Calculated properties

MoSSe (space group P-6m2)
functional: HSE06
calculated band-gap energy: 1.08 eV
experiment: MoSSe (P3m1): optical gap = 1.68 eV (film, 1 layer, photoluminescence)

YInAl2N4 (space group P2/m)
functional: r2SCAN
calculated band-gap energy: 2.01 eV

ordered In0.25Al0.75N (space group P3m1), at 5 GPa
functional: GW (G0W0@PBE)
calculated band-gap energy: 2.68 eV

CdI2-type I2Mg, -0.8% biaxial strain in the (0001) plane
functional: GW (G0W0@PBE)
calculated band-gap energy: 5.23 eV